Task: estimate the WC result for a (100) slab of In3AsSb2 (I-4m2, tetragonal) (9.0 Å thick film).
Answer: theoretical lowest direct bandgap 0.573 eV

Task: estimate the HSE06 hybrid DFT result for a (11-20) slab of Cs2O (R-3m, rhombohedral) (10.7 Å thick film).
Answer: theoretical lowest direct bandgap 1.387 eV
Measurements on bulk Cs2O (R-3m) find a smallest direct gap of 2.2 eV (powder, 4.2 K, optical absorption).

Task: estimate the MS2 result for a (0001) film of MgO (about 11 Å thick).
Answer: theoretical lowest direct bandgap 3.680 eV

Q: What does DFT (PBE) give for a (100) slab of rutile HfO2 (P42/mnm, tetragonal) (9.7 Å thick film)?
A: The theoretical lowest direct bandgap is 4.175 eV.
When bulk HfO2 (phase not stated) is measured, the smallest direct gap is 5.9 eV.

Task: estimate the HSE06@PBE result for a (001) slab of NaCl-type SrS (12.0 Å thick film).
Answer: theoretical lowest direct bandgap 3.543 eV
In experiments on bulk SrS (NaCl type, Fm-3m), the smallest direct gap is 4.83 eV (single crystal, 2 K, direct gap at X point).

Q: What does HSE06@PBE give for a two-dimensional (2D) nanosheet of In2PBr (Pmn21, orthorhombic) (1L nanosheet)?
A: The theoretical lowest direct bandgap is 1.388 eV.

Task: estimate the DFT (PBEsol) result for a (11-20) slab of ordered GaAs0.4Sb0.6 (R3m, rhombohedral) (8.5 Å thick film).
Answer: theoretical lowest direct bandgap 0.966 eV

Q: What does DFT (PBEsol) give for a (11-20) slab of In3NPAs (P3m1, trigonal) (6.0 Å thick film)?
A: The theoretical lowest direct bandgap is 0.692 eV.